We ran HSEsol on Rb2AuInBr6 (Fm-3m, #225) and found that its calculated energy gap is 0.00 eV.
When MgPt3N3F3 (Pm, #6) ((001) biaxial strain, ε_∥ = -3%, ε_⊥ = 0) is calculated with PET-MAD-S 1.6 (machine-learned potential), the strain energy is 31.77 meV per atom and the mean in-plane stress σ_∥ (positive = tensile) is -12.79 GPa.
When CsCl-type TiRu (-1.6% biaxial strain parallel to (001)) is calculated with PET-OMAD-S (machine-learned potential), the strain energy is 10.20 meV per atom and the mean in-plane stress σ_∥ (positive = tensile) is -7.367 GPa.
When Au3Zn (Pm-3m, #221) is calculated with WC, the DOS within ~0.2 eV of E_F is 0.320 states/eV per atom and the average Fermi velocity is 9.836 10⁵ m/s.
Experiment gives HfO2 (P21/c) a highest zone-centre phonon of 773 cm⁻¹ (Raman scattering). When anatase HfO2 (I41/amd) is calculated with PBEsol (remark: without LO-TO splitting), the maximum zone-center phonon frequency (no LO-TO splitting) is 656 cm^-1.
Experimentally, InN (P63mc) has a bulk modulus of 144 GPa (wurtzite, X-ray diffraction). We ran PBEsol on wurtzite InN (P63mc) and found that its bulk modulus is 135 GPa.
When BaPbSn2O6 (P4/mmm) is calculated with revTPSS, the average electron effective mass is 0.23 m_e.
We ran SevenNet-l3i5 (machine-learned potential) on ordered Sn0.5Ge0.5Se0.5Te0.5 (P4mm, #99) (uniaxial strain ε = +3% along [100]) and found that its strain energy is 1.399 meV per atom and its longitudinal stress in uniaxial tension (+) or compression (−) is 0.498 GPa.
When Al3PAs2 (Imm2, #44) (with the lattice vectors of Ga3PAs2) is calculated with PET-OMAD-S (machine-learned potential), the min. optical phonon freq. at Γ (imag. as negative) is 85.55 cm^-1.
In experiments on Ti3Hg (Pm-3n), the volume is 17.44 Å³/atom (diffraction). We ran LAK on A15 Ti3Hg and found that its average volume per atom is 18.0 Å³/atom.
When ordered NbS1.5Te0.5 (Pmn2_1, #31) is calculated with PBE+D3(BJ), the DOS within ~0.4 eV of E_F is 0.661 states/eV per atom, the modulus of rigidity (Hill average) is 22.41 GPa, the Young's modulus (Voigt–Reuss–Hill average) is 58.00 GPa and the Poisson's ratio (Hill) is 0.294.
We ran r2SCANh on CeCuSnH (P-3m1, #164) and found that its calculated energy gap is 0.54 eV.
Measurements on TiCl3 (phase not stated) find a formation enthalpy of -172.3 kcal/mol (298 K, reduction equilibria). We ran PBE+D3(BJ) on beta-titanous chloride (P6_3/mcm, #193) and found that its E_form is -1.70 eV/atom.
Experimentally, Fe (Im-3m) has a bulk modulus of 165 GPa. When elemental iron (Fm-3m, #225) is calculated with PBEsol (remark: doubtful), the bulk modulus is 320 GPa.
We ran optB88-vdW on K2TeBrF6 (Fm-3m, #225) and found that its DOS within ~0.2 eV of E_F is 0.418 states/eV per atom.
When TiTa8AlC6 (P-6m2, #187) is calculated with PET-OMat-S (machine-learned potential), the bulk modulus is 226 GPa.
When ordered Sn0.2Si0.8C (R3m, #160) (at 6 GPa) is calculated with PBE, the calculated E_g (direct) is 2.588 eV.
In experiments on GaAs (F-43m), the volume is 22.59 Å³/atom (diffraction). We ran r2SCAN+D3(BJ) on WZ gallium monoarsenide and found that its average volume per atom is 22.6 Å³/atom.
We ran MACE-MPA-0 (machine-learned potential) on hexagonal close-packed elemental magnesium (-3.6% biaxial strain parallel to (11-20)) and found that its min. optical phonon freq. at Γ (imag. as negative) is 118.8 cm^-1.
We ran rSCAN on SrFe2P4O14 (P-1, #2) (-1.5% biaxial strain parallel to (001)) (remark: not the ground state) and found that its net magnetic moment μ is 0.48 Bohr magnetons per atom.
When WNbSi4 (C2/m, #12) is calculated with PET-MAD-S 1.6 (machine-learned potential), the E_form is -0.38 eV/atom.
When zirconium disulphide (I4_1/amd, #141) is calculated with LDA, the average volume per atom is 22.0 Å³/atom.
We ran PBEsol on ordered Ga0.5Al0.5P0.5Sb0.5 (P3m1, #156) (remark: without LO-TO splitting) and found that its maximum zone-center phonon frequency (no LO-TO splitting) is 416 cm^-1.
We ran rev-vdW-DF2 on ordered GeS0.25Te0.75 (Pm, #6) and found that its minimum first-shell coordination distance d_min of S is 2.497 Å and its longest S bond length in the first coordination shell is 2.584 Å.
When ordered Ta0.25Nb0.75S2 (P2/m, #10) (+0.75% biaxial strain parallel to (001)) is calculated with PBE, the average volume per atom is 19.9 Å³/atom.
When In2GaP3 (P3m1, #156) is calculated with RPBE, the E_form is -0.28 eV/atom.
When Sc2PtNi2Si2 (Pbam, #55) is calculated with PBE, the net magnetic moment μ is 0.00 Bohr magnetons per atom.
Experiment gives LiAlO2 (P41212) a volume of 10.43 Å³/atom (345 K, diffraction). When lithium aluminium oxide (P6_3/mmc, #194) is calculated with rigid-ion Morse (force field), the average volume per atom is 9.9 Å³/atom.
When Sr (Im-3m) is calculated with LAK, the DOS within ~0.2 eV of E_F is 1.665 states/eV per atom and the average Fermi velocity is 3.135 10⁵ m/s.
When ordered ZrTa0.5Nb0.5N2 (P-6m2, #187) is calculated with PET-OMat-S (machine-learned potential), the min. optical phonon freq. at Γ (imag. as negative) is 92.73 cm^-1.
When MgSiAs2 (Pna21) is calculated with vdW-DF-cx, the hole effective mass (harmonic mean over directions) is 0.286 m_e.
Measurements on unstrained Ba2CaOsO6 (Fm-3m) find a volume of 14.60 Å³/atom (diffraction). When cubic double perovskite Ba2CaOsO6 (+0.75% biaxial strain parallel to (111)) is calculated with PET-OMat-S (machine-learned potential), the average volume per atom is 15.2 Å³/atom.